Simulation summary

When orthorhombic yttrium indate in Pnma is calculated with DFT (r2SCAN), the volume is 13 Å3/atom. As measured, YInO3 (P63cm) has a volume of 13.86 Å³/atom (diffraction). When Al5O7(OH) in P63mc is calculated with DFT (r2SCAN), the volume is 8 Å3/atom. We ran r2SCAN+rVV10 on monoclinic Cd24 Hg7 Pd1 Te32 in P2 and found that its volume is 34 Å3/atom. We ran DFT (r2SCAN) on B2C18O4F12 in P21/c and found that its volume is 12 Å3/atom. In experiments on B2C18O4F12 (P21/c), the volume is 11.63 Å³/atom (291 K, diffraction). When monoclinic F8 Mg3 Na2 in C2/m is calculated with r2SCAN+rVV10, the volume is 12 Å3/atom. When tetragonal As1 Ge1 Te2 Zr2 in P-4m2 is calculated with r2SCAN+D4, the volume is 24 Å3/atom. We ran hybrid DFT (HSE06) on cubic Se7 Te1 Zn8 in F-43m and found that its volume is 24 Å3/atom. We ran hybrid DFT (HSE06) on MgCd3O4 in P-43m and found that its volume is 15 Å3/atom.